When Al2PSb (R3m, rhombohedral) (at 8 GPa) is calculated with HSE06, the calculated E_g is 0.8 eV.
Measurements on W (Im-3m) find a volume of 15.85 Å³/atom (298 K, diffraction). We ran PET-OMat-S (machine-learned potential) on wolfram (W) (P63/mmc, hexagonal) and found that its average volume per atom is 17 Å^3/atom.
In experiments on unstrained ZnSnO3 (R-3), a = 5.284, c = 14.091 Å (powder, X-ray diffraction). We ran PBEsol on ilmenite-type zinc tin trioxide (R-3, rhombohedral) (biaxially strained by +3% in the (0001) plane) and found that its lattice constant a is 5.475 Å, its lattice constant c is 13.67 Å, its ρ_calc is 6.518 g/cm^3, its mean NN distance is 2.058 Å, its smallest first-neighbour distance of zinc is 2.053 Å and its first-shell Zn bond distance (max.) is 2.344 Å.
Measurements on unstrained W3Re (A15, Pm-3n) find a band gap of 0 eV (a metal, no gap). We ran SCAN on intermetallic W3Re (Immm, orthorhombic) (+0.8% uniaxial strain parallel to [010]) and found that its calculated E_g is 0.0 eV.
We ran TASK on monoclinic potassium chlorostannate and found that its m_e* is 1.11 mₑ.
When La3FeAl2O9 (P4/mmm) is calculated with SevenNet-0 (machine-learned potential), the Hill shear modulus is 98.33 GPa, the polycrystalline Young's modulus (Hill) is 249.9 GPa, the elastic modulus C11 is 307.2 GPa, the elastic modulus C12 is 116.5 GPa, the elastic modulus C13 is 120.7 GPa and the elastic modulus C33 is 306.7 GPa.
When BST 50/50 (BaSrTi2O6) (P4/mmm, tetragonal) (-2.4% uniaxial strain parallel to [110]) is calculated with LAK, the average volume per atom is 13 Å^3/atom.
When intermetallic HfMn6Ga6 (P6/mmm, hexagonal) is calculated with r2SCAN, the density of states within about 0.4 eV of the Fermi energy is 0.704 states/eV per atom, the DOS spin polarization near E_F is -22.00 % and the max. atomic spin moment m_s is 2.579 μ_B.
When Br7ITaY (P1, triclinic) is calculated with PBE+D3(BJ), the average volume per atom is 34 Å^3/atom.
When LaTa3O9 (lanthanum tantalum oxide) (C2/m, monoclinic) (ε = +2% along [010], all other strain components zero) is calculated with PBEsol, the calculated smallest direct gap is 2.387 eV.
When Mg4CdZnAs4 (magnesium cadmium zinc arsenide) (Pm, monoclinic) is calculated with PBEsol, the m_e* is 0.05 mₑ.
We ran PET-OMat-S (machine-learned potential) on WC-type tungsten mononitride (at the lattice parameters of WC) (remark: without LO-TO splitting) and found that its highest-frequency Γ mode without LO–TO splitting is 371 1/cm.
We ran HSE06 on Y3GaN4 (P3m1) and found that its calculated E_g is 1.7 eV.
Experimentally, HgO (Imm2) has a volume of 16.13 Å³/atom (diffraction). When zinc-blende mercury monoxide is calculated with PBE, the average volume per atom is 19 Å^3/atom.
We ran rVV10 on PbGe (lead germanide) (P63mc, hexagonal) (biaxially strained by -0.75% in the (11-20) plane) and found that its density of states within about 0.2 eV of the Fermi energy is 0.233 states/eV per atom, its average Fermi velocity is 4.853 10⁵ m/s, its energy relative to the unstrained structure is 0.884 meV per atom and its average in-plane stress (tensile positive) is -0.504 GPa.
When Cu2InScO4 (copper indium scandium oxide) (P-3m1, trigonal) (biaxially strained by +1.5% in the (11-20) plane) is calculated with PBE (remark: doubtful), the harmonic mean of the directional hole effective masses is 1.261 mₑ.
We ran SevenNet-0 (machine-learned potential) on C2GeRe4SiY2 (Amm2, orthorhombic) (biaxially strained by +2.4% in the (001) plane) and found that its energy relative to the unstrained structure is 10.78 meV per atom and its average in-plane stress (tensile positive) is 4.535 GPa.
When CuGaBr4 (copper gallium bromide) (C2/m, monoclinic) is calculated with PBE+D3(BJ), the calculated smallest direct gap is 0.469 eV.
When FPPbSn (Amm2, orthorhombic) is calculated with PBEsol, the density of states within about 0.2 eV of the Fermi energy is 0.242 states/eV per atom and the average Fermi velocity is 4.980 10⁵ m/s.
In the lab, Si (Fd-3m) shows a Vickers hardness of 11.7 GPa (175 g load), a longitudinal speed of sound of 8.43 km/s (approximate) and a transverse speed of sound of 5.35 km/s (298 K, isotropic average from elastic moduli). In the lab, Si (cubic, Fd-3m) shows a Poisson's ratio of 0.28. When 4H-elemental silicon (P63/mmc, hexagonal) is calculated with LDA, the elastic modulus C33 is 212.0 GPa, the elastic modulus C44 is 54.14 GPa, the Voigt-Reuss-Hill Poisson ratio ν_VRH is 0.228, the hardness (Vickers, empirical estimate) is 9.742 GPa, the longitudinal wave velocity of the polycrystalline aggregate is 8.755 km s⁻¹ and the isotropic aggregate V_S is 5.200 km s⁻¹.
We ran PBE on thallium tetrafluoroaluminate (TlAlF4) (C2/c, monoclinic) (remark: doubtful: it includes the strain energy of another functional's geometry) and found that its total-energy difference E − E_I4/mcm is -0.87 meV per atom.
When AlB7N8 (Cm) is calculated with PBE+D3(BJ), the average volume per atom is 10 Å^3/atom.
When MgNi4O5 (magnesium nickel oxide) (P4/mmm, tetragonal) is calculated with PBE+U, the magnetic moment per atom is 0.2 μB per atom.
When As2S2Sc2Zr (Pmmm, orthorhombic) ((010) biaxial strain, ε_∥ = +3%, ε_⊥ = 0) is calculated with PBEsol, the density of states within about 0.2 eV of the Fermi energy is 0.413 states/eV per atom, the energy relative to the unstrained structure is 26.54 meV per atom and the average in-plane stress (tensile positive) is 6.442 GPa.
We ran PBE on VIr2NiSi4 (Pm) (on the lattice of TiIr2NiSi4) and found that its calculated E_g is 0.0 eV.
We ran PET-OMat-S (machine-learned potential) on trisodium phosphide (Na3P) (Fm-3m, cubic) and found that its lowest q = 0 optical phonon frequency ν_opt (minus sign if imaginary) is 98.07 1/cm.
We ran CHGNet 0.3.0+D3(BJ) (machine-learned potential) on 19H-SiC (P3m1) (+0.75% biaxial strain in the (11-20) plane) and found that its energy relative to the unstrained structure is 0.973 meV per atom and its average in-plane stress (tensile positive) is 2.368 GPa.
When TiCoSi (titanium cobalt silicide) (P-62m, hexagonal) is calculated with PBEsol, the average volume per atom is 13 Å^3/atom.
When MgB2TiO6 (R-3) is calculated with MACE-MPA-0 (machine-learned potential), the bulk modulus K is 148 GPa.
When InAlAsP (P3m1) is calculated with LDA, the lowest q = 0 optical phonon frequency ν_opt (minus sign if imaginary) is 59.86 1/cm.
When intermetallic Ni3Zn4 (C2/m, monoclinic) is calculated with PBEsol, the calculated E_g is 0.0 eV.
When Pb2FeNbO6 (P4/mmm) (-0.75% biaxial strain in the (100) plane) is calculated with PET-OMat-S (machine-learned potential), the energy relative to the unstrained structure is 1.361 meV per atom and the average in-plane stress (tensile positive) is -2.233 GPa.